magnesium molybdate [Cmcm, #63] by HSEsol -> computed band gap 5.38 eV; vs measured: MgMoO4 (C2/m): optical gap = 4.97 eV (the energy at which the edge's Urbach tails converge, from 100 to 500 K, by optical absorption, on a single crystal)
TiP-type ZrAs [P63/mmc], (11-20) surface, 7.6 Å film by PBEsol -> computed band gap 0.00 eV; vs measured: bulk ZrAs (P63/mmc): band gap = 0 eV (metallic, no gap)
Ba3In2Sb4 [C2/m, #12] by RPBE -> computed band gap 0.00 eV
Mg2FeNiF8 [Immm, #71] by HSE06 -> computed band gap 3.26 eV
ordered In0.5Ga0.25Al0.25Sb (010) [Cm, #8], 6.8 Å film by PBE -> computed band gap 0.22 eV
Mn2CoNiP2 [P21/m], (010) surface, 3.4 Å film by PBEsol -> computed band gap 0.00 eV
LaPd2Zn (10-10) [P6_3/mmc, #194], 3.8 Å film by r2SCAN -> computed band gap 0.00 eV
Ta2NbGe3Si3 (001) [C2, #5], 6.7 Å film by PBEsol -> computed band gap 0.00 eV
LiBeAs (001) [P4/nmm, #129], 12.1 Å film by PBE0@PBE -> computed band gap 2.42 eV
Ga2NP [R3m], (11-20) surface, 5.3 Å film by PBE+D4 -> computed band gap 0.72 eV
ordered Ga0.5Al0.5 (100) [C2/m, #12], 18.9 Å film by r2SCAN -> computed band gap 0.00 eV
δ-WN [P-6m2], (11-20) surface, 10.0 Å film by vdW-DF-C09 -> computed band gap 0.00 eV
chalcopyrite zinc tin phosphide (110) [I-42d, #122], 4.0 Å film by HSE06@PBE -> computed band gap 1.83 eV; vs measured: bulk ZnSnP2 (chalcopyrite, I-42d): band gap = 1.6 eV (direct, approximate value)
SnTaVS6 [P312, #149], 2D sheet, 1 layer by r2SCAN -> computed band gap 0.00 eV
ordered GaTe0.5Se0.5 [R3m, #160], 2D sheet, 2 layers by HSE06@PBE -> computed band gap 1.60 eV; vs measured: GaTe0.5Se0.5 (alloy, monoclinic, C2/m): band gap = 1.8 eV (nanostructure, photoluminescence)
Ge2MnTe4 [R3m], sheet, 1 layer by rev-vdW-DF2 -> computed band gap 0.00 eV